Compound & Symmetry & Case & expt. & Method & Remark & Result \\
\hline
trigonal PbSi$_{7}$C$_{8}$ & P3m1 & - & - & SevenNet-l3i5 (machine-learned potential) & - & elastic modulus C$_{44}$ 88.75 GPa; Hill-averaged Poisson ratio 0.272; polycrystalline longitudinal sound velocity 8.623 km s⁻¹; speed of sound (shear waves, polycrystal) 4.828 km s⁻¹; Debye temperature Θ$_{D}$ from the average sound velocity 711.9 K \\
monoclinic NbTiCN & Cm & +1.5% biaxial strain in the (001) plane & - & r2SCAN & - & longest Ti bond length in the first coordination shell 2.241 Å; lattice strain perpendicular to the (001) planes -0.946 % \\
MgSiSe$_{3}$ & - & two-dimensional crystal & - & PBE & doubtful & work function 6.20 eV \\
hexagonal SrKCO$_{3}$F & P-6m2 & +1% biaxial strain in the (0001) plane & - & PBE & - & average electron effective mass 0.61 m₀ \\
tetragonal HfTeF$_{2}$ & P4/mmm & +1% biaxial strain in the (001) plane & - & PBEsol & without LO-TO splitting & highest Γ-point phonon frequency 404 1/cm \\
monoclinic VNi$_{3}$Li$_{2}$O$_{8}$ & P2/c & - & - & r2SCAN & - & max. atomic spin moment m$_{s}$ 0.880 Bohr magnetons \\
VNbS4 & Cmmm & at 4 GPa & - & PBE & - & electronic DOS in a window of about ±0.2 eV centered on the Fermi energy 0.628 states/eV per atom \\
tetragonal NbHfPb$_{2}$O$_{6}$ & P4/mmm & - & - & PBEsol & - & heat of formation -2.34 eV/atom \\
monoclinic Al$_{2}$GaScN$_{4}$ & Cm & - & - & AM05 & doubtful: it includes the strain energy of another functional's geometry & heat of formation -1.31 eV/atom \\
PbO-type FeTe & - & - & ordered moment = 2 μB (for Fe, approximate, slightly off-stoichiometric) & r²SCAN+rVV10 & - & electronic DOS in a window of about ±0.2 eV centered on the Fermi energy 0.560 states/eV per atom; Fermi velocity averaged over the Fermi surface 4.113 10⁵ m/s; spin polarization ratio near the Fermi energy 26.37 %; max. atomic spin moment m$_{s}$ 2.602 Bohr magnetons \\
hexagonal Na$_{2}$Te & P6$_{3}$/mmc & - & - & HSE06@PBE & - & calculated band-gap energy 1.92 eV \\
Th2Al & I4/mcm & - & - & PBEsol & - & electronic DOS in a window of about ±0.2 eV centered on the Fermi energy 0.991 states/eV per atom; G$_{VRH}$ 28.84 GPa; Hill-averaged Young's modulus 76.43 GPa; elastic modulus C$_{11}$ 103.2 GPa; elastic modulus C$_{12}$ 52.52 GPa; elastic modulus C$_{13}$ 64.78 GPa \\
cubic SiSn & Pm-3m & - & - & r2SCAN & - & electronic DOS in a window of about ±0.2 eV centered on the Fermi energy 0.508 states/eV per atom; Fermi velocity averaged over the Fermi surface 14.13 10⁵ m/s; E − E(R3m) 456.1 meV per atom \\
rhombohedral GeSi$_{7}$ & R3m & -4.5% biaxial strain in the (0001) plane, other dimensions held & - & mBJ & - & calculated direct band gap 2.122 eV \\
orthorhombic Ni$_{2}$GeSi & Pmc2$_{1}$ & +3% uniaxial strain along [001] & - & SCAN & - & electronic DOS in a window of about ±0.2 eV centered on the Fermi energy 0.308 states/eV per atom \\
Fe2PtPd & Cmmm & at 4 GPa & - & LDA & - & electronic DOS in a window of about ±0.2 eV centered on the Fermi energy 0.659 states/eV per atom; Fermi velocity averaged over the Fermi surface 4.295 10⁵ m/s; spin polarization ratio near the Fermi energy -41.33 %; max. atomic spin moment m$_{s}$ 2.828 Bohr magnetons \\
cubic TiC & - & on the lattice of TiN & unstrained TiC (Fm-3m): shear modulus = 188.51 GPa, Young's modulus = 450 GPa (refractory fibre), C11 = 500 GPa, C12 = 113 GPa; unstrained TiC (cubic, Fm-3m): C44 = 175 GPa (single crystal, 298 K) & AM05 & - & electronic DOS in a window of about ±0.2 eV centered on the Fermi energy 0.144 states/eV per atom; G$_{VRH}$ 217.9 GPa; Hill-averaged Young's modulus 538.2 GPa; elastic modulus C$_{11}$ 717.2 GPa; elastic modulus C$_{12}$ 148.8 GPa; elastic modulus C$_{44}$ 182.3 GPa \\
orthorhombic HfZrPb$_{2}$O$_{6}$ & Pmm2 & - & - & PBE & - & heat of formation -2.54 eV/atom \\
GaAlAsSb & Pmm2 & +1% uniaxial strain along [100] & - & PBE & - & unit cell dimension a 4.274 Å; unit cell dimension b 4.240 Å; lattice constant c 5.945 Å; ρ 4.522 g/cm³; mean nearest-neighbour distance 2.566 Å; shortest Al nearest-neighbour distance 2.531 Å \\
wurtzite InSb & - & -0.5% biaxial strain in the (0001) plane & - & LDA & - & lowest optical phonon frequency at Γ (imaginary shown as negative) 28.43 1/cm \\
tetragonal PbSnSeTe & P4/mmm & - & - & PBEsol & - & unit cell dimension a 4.383 Å; lattice constant c 6.232 Å; ρ 7.385 g/cm³; mean nearest-neighbour distance 3.100 Å; shortest Pb nearest-neighbour distance 3.100 Å; longest Pb bond length in the first coordination shell 3.116 Å \\
BiSb3SeTe5 & R3m & - & - & PBEsol0 & - & calculated direct band gap 0.722 eV \\
HfTiN & Pmn21 & -0.8% uniaxial strain along [010] & - & PBE & - & volume per atom 14.0 Å³/atom \\
rhombohedral Ca$_{2}$AsI & R-3m & - & - & PBEsol & - & heat of formation -1.50 eV/atom \\